{"formula": "Pd₄ZrCaP₄", "sg": "No. 12", "case": "(100) in-plane biaxial strain of +1%", "xc": "DFT-PBE", "theoretical electronic band gap [eV]": 0.00}
{"formula": "IrLaGe₃", "sg": "No. 107", "case": "at 4 GPa", "xc": "DFT-PBE", "volume strain εV [%]": -3.524}
{"formula": "BaAg₄SrO₄", "sg": "No. 5", "xc": "DFT-PBE", "calculated density [g/cm^3]": 6.123, "mean nearest-neighbor separation [Å]": 2.165, "cell parameter a [Å]": 8.766, "lattice constant b [Å]": 8.763, "unit cell dimension c [Å]": 6.706, "conventional-cell β [°]": 130.7}
{"formula": "Ni₂Co₂GeSi₃", "sg": "No. 6", "xc": "DFT-PBE", "remark": "doubtful: it includes the strain energy of another functional's geometry", "ΔEf [eV/atom]": -0.44}
{"formula": "Ru₆La₂SiGe₃", "sg": "No. 187", "case": "(0001) in-plane biaxial strain of -1.2%", "xc": "DFT-PBE", "average volume per atom [A^3/atom]": 17.5}
{"formula": "MgGeN₂", "sg": "No. 160", "case": "at 10 GPa", "experimental value": "MgGeN2 (Pna21): band gap 4.28 eV (film, optical transmittance)", "xc": "GW (G0W0 from PBE)", "theoretical lowest direct bandgap [eV]": 1.735}
{"formula": "In7GaAsSb7", "sg": "R3m", "case": "+2.4% uniaxial strain along [0001], other dimensions held", "xc": "DFT-PBE", "mean nearest-neighbor separation [Å]": 2.825, "shortest bond length from Ga to its first coordination sphere [Å]": 2.745, "longest Ga bond length in the first coordination shell [Å]": 2.795}
{"formula": "BiTeCl", "sg": "No. 186", "case": "(0001) in-plane biaxial strain of -1%", "xc": "revPBE+D3(BJ)", "average volume per atom [A^3/atom]": 31.3}
{"formula": "Ca₃SbN", "sg": "No. 221", "xc": "revPBE", "theoretical lowest direct bandgap [eV]": 0.406}
{"formula": "WNbCSi", "sg": "No. 123", "xc": "DFT-PBEsol", "theoretical electronic band gap [eV]": 0.00}
{"formula": "CoFeF₄", "sg": "No. 65", "case": "uniaxially strained by -2.4% along [010]", "xc": "DFT-PBE", "lattice constant b [Å]": 6.627, "calculated density [g/cm^3]": 4.348, "mean nearest-neighbor separation [Å]": 2.007}
{"formula": "Pb₂SiSe₄", "sg": "No. 14", "case": "(001) in-plane biaxial strain of +0.75%", "xc": "HSE06@PBE", "theoretical lowest direct bandgap [eV]": 2.110}
{"formula": "CsGeI₃", "sg": "No. 62", "experimental value": "CsGeI3 (R3m): volume 42.79 Å³/atom (293 K, diffraction)", "xc": "DFT-PBEsol", "average volume per atom [A^3/atom]": 39.6}
{"formula": "hcp Ba", "sg": "P63/mmc", "xc": "DFT-PBEsol", "ρλ product along [001] [10⁻¹⁶ Ω m²]": 27.41, "total energy with respect to the body-centered cubic phase [meV per atom]": 9.37}
{"formula": "PbMgIn₂", "sg": "No. 194", "xc": "MACE-MPA-0 (machine-learned potential)", "average volume per atom [A^3/atom]": 29.5}
{"formula": "ZrGeO₄", "sg": "No. 65", "xc": "DFT-r2SCAN", "harmonic mean of the directional hole effective masses [m_0]": 1.695}